First-principles data

According to HSE06, PbHfO3 in Amm2 has a calculated band gap of 3.7 eV. When PbHfO3 (perovskite, Pbam) is measured, the band gap is 3.4 eV (optical measurement).
According to DD-r2SCANH with spin-orbit coupling, Cl3Ge2I in Cm has a calculated band gap of 2.3 eV.